Simulation summary

Ba₃Pb₅S₈ in Pmm2 by r²SCAN+rVV10 -> m_e* 0.50 m₀
ThSb₂ in P4/nmm by phonons alone in PBEsol, at 300 K -> electronic mean free path ℓ at T = 300 K 11.7 nm
SrOsB in P4/nmm by r²SCAN+rVV10 -> V/N 23.8 A^3/atom
LaPrCl₆ in P-6 by r²SCAN+rVV10 (remark: 4f levels left out) -> calculated energy gap 4.50 eV
beta-BaZn₂As₂ in I4/mmm by r2SCAN -> net spin moment 0.00 μ_B/atom
CsZnSb in P6₃/mmc, temperature: 300 by Boltzmann equation in PET-MAD, on a structure that the potential relaxed and DFT didn't -> mean lattice thermal conductivity κ_L at 300 K (BTE, machine learning potential) 2.50 W/m·K, κ_L along the highest-κ_L direction (BTE, MLIP, 300 K) 3.14 W/m·K, κ_L along the lowest-κ direction at 300 K (MLIP, BTE) 1.24 W/m·K, κ_L anisotropy (max/min) at 300 K from the phonon BTE with an ML potential 2.53, directionally averaged lattice thermal conductivity κ_L of the isotopically pure crystal at 300 K from the phonon BTE with an ML potential 2.54 W/m·K, mean relative phonon linewidth at 300 K (BTE, machine-learning potential) 1.6 %
HgBe₂S₃ in Cmc2₁ by HSE06 -> calculated energy gap 3.39 eV
ferroelectric LiNbO₃ in R3c by r²SCAN+D4 -> calculated energy gap 4.01 eV; vs observed: band gap = 3.97 eV (optical absorption edge)
ScZr3Ni2 in Cmcm by r2SCAN -> heat of formation -0.28 eV/atom
Ca₂NBr in R-3m by r2SCAN -> net spin moment 0.00 μ_B/atom
NaHfOsH6 in F-43m by r2SCAN -> calculated density 8.62 g/cm³, cohesive energy per atom 3.55 eV/atom, total DOS at the Fermi energy 0.334 per eV per atom
SiH₂ in Pnma by the Bethe-Salpeter equation (on r²SCAN's bands) -> BSE binding energy of the lowest singlet exciton 0.752 eV, first bright exciton energy above S_1 7 meV, total oscillator strength of the lowest bright exciton 10.48 per nm³, first bright exciton's oscillator strength in its most strongly absorbed polarisation 31.4 per nm³, E(S_1) − E(T_1) 295.6 meV
CsY₄Se₅ in R-3m, NSP calculation by r²SCAN+rVV10 -> heat of formation -2.04 eV/atom
Ba₂CdI₃Br₃ in P31m by r²SCAN+rVV10 -> V/N 35.5 A^3/atom
Li₂Tl₂Sn₇Se₉ in Imm2 by r²SCAN+rVV10 -> net spin moment 0.00 μ_B/atom
ZnSc₂S₄ in Fd-3m by r²SCAN with spin-orbit coupling -> valence-band-edge valley splitting calculated with r²SCAN 0.000 meV
FeCoGaSi in F-43m by r2SCAN -> mean linear thermal expansion coefficient at 300 K within the full quasi-harmonic approximation (r2SCAN) 15.3 ppm/°C, fraction of the positive contribution to thermal expansion canceled by modes with negative Grüneisen parameters at 300 K (r2SCAN) 0.0 %
BaSm₂O₄ in Pnma by r2SCAN (remark: 4f moments left out) -> net spin moment 0.00 μ_B/atom
Li3AuTe2 in Ibam by a calculation of effective masses (r²SCAN on HSE06's structure, without spin-orbit coupling) -> averaged hole mass from the r2SCAN meta-GGA 0.91 m₀, m*_DOS,e 0.47 m₀, m*_e along the lightest axis 0.37 m₀, heaviest principal electron mass 0.53 m₀, interband spacing to the next-higher band at the electron band edge 0.75 eV, valence-band DOS effective mass 2.36 m₀
BaGa₃SCl₃ in Pm-3m by HSE06 -> calculated energy gap 1.15 eV
SnP₂S₆ in R3 by the Bethe-Salpeter equation (on r²SCAN's bands) -> BSE binding energy of the lowest singlet exciton 0.384 eV, E(S_1) − E(T_1) 71.9 meV
ordered Cs₀.₅Rb₀.₅O in P6₃/mmc by r2SCAN -> V/N 23.5 A^3/atom
Ca₃Zr₂TiO₉ in Pnma by r2SCAN -> net spin moment 0.00 μ_B/atom
Cs₂ScGaBr₆ in Fm-3m by HSE06 -> calculated minimum direct band gap 3.33 eV
PbICl in Pnma by r²SCAN+rVV10, averaged at 300 K -> mean hole effective mass m_h* 1.73 m₀
LiAgBr₂ in I-42d by r²SCAN+rVV10 -> calculated density 4.27 g/cm³, decomposition energy ΔE_d (compound minus competing phases) 45 meV per atom
Cs₂LiBiO₄ in Cmc2₁ by r2SCAN -> heat of formation -1.46 eV/atom
Li₂HfP₂ in P-3m1 by r2SCAN -> V/N 16.8 A^3/atom
BaRu₂P₂ in I4/mmm by optB86b-vdW -> heat of formation -0.96 eV/atom
NaHgBS₃ in P-6c2 by r2SCAN -> clamped-ion dielectric permittivity ε(∞) 4.98
Rb₂Cd(CO₃)₂ in R-3m by r2SCAN -> clamped-ion dielectric permittivity ε(∞) 2.71, frequency of the lowest-lying optical mode 66 cm^-1, highest optical phonon frequency for q → 0 including the nonanalytic term 1527 cm^-1, Pekar factor 1/ε_∞ − 1/ε_0 0.232
LaAcPt2Si2 in P-6m2 by PBEsol with the coupling to phonons -> electronic specific heat coefficient γ 20.97 mJ/(mol K²)